[SCAN] WSSe (P-6m2), ε_biax = -2% in the (0001) plane: calculated bandgap energy = 1.00 eV; vs lab value: WSSe (P3m1): optical gap 1.84 eV (film, 1 layer, photoluminescence band centre)
[LDA] CsPbBr2Cl (P4/mmm): calculated bandgap energy = 1.21 eV; vs lab value: CsPbBr2Cl (phase not stated): band gap 2.57 eV (polycrystal)
[PBE] TiVO4 (Cmmm), +4.5% uniaxial strain along [001]: calculated bandgap energy = 0.00 eV
[LAK] AuReO4 (I41/a), on the lattice of AgReO4: calculated bandgap energy = 1.11 eV
[PW91] Ba2ZrTiSe6 (Pmm2): calculated bandgap energy = 0.00 eV
[PBE] h-ScN: calculated bandgap energy = 0.45 eV; vs lab value: ScN (Fm-3m): band gap 0.9 eV
[PBE] ordered W0.75Mo0.25O3 (Pmm2), ε_biax = +0.75% in the (001) plane: calculated bandgap energy = 0.35 eV
[HSE06@PBE] Ruddlesden-Popper Sr2ZrO4 (I4/mmm): calculated bandgap energy = 5.13 eV
[HSE06] B8 AlAs: calculated bandgap energy = 0.00 eV; vs lab value: AlAs (F-43m): band gap 2.15 eV (300 K)
[HSE03] KF (Fm-3m): calculated bandgap energy = 8.51 eV; vs lab value: band gap 10.7 eV (rocksalt)
[r²SCAN] MoB (I41/amd), +3% biaxial strain in the (100) plane: calculated bandgap energy = 0.00 eV; vs lab value: unstrained MoB (α, I41/amd): band gap 0 eV (metallic, no gap)
[LDA] W3AlC2 (P63/mmc), ε_biax = +2.25% in the (0001) plane: calculated bandgap energy = 0.00 eV
[HSE06] MoCrO6 (Pm): calculated bandgap energy = 3.36 eV
[AM05] ordered Mg0.5Zn0.5O (P3m1): calculated bandgap energy = 1.89 eV; vs lab value: Mg0.5Zn0.5O (alloy): band gap 4.5 eV (film, metastable solid solution)
[HSE06] C, sheet, -1% biaxial strain in its plane: calculated bandgap energy = 0.00 eV
[HSE06@PBE] GeBi2Sb2Te7 (P3m1), ε_biax = -3% in the (0001) plane: calculated bandgap energy = 0.31 eV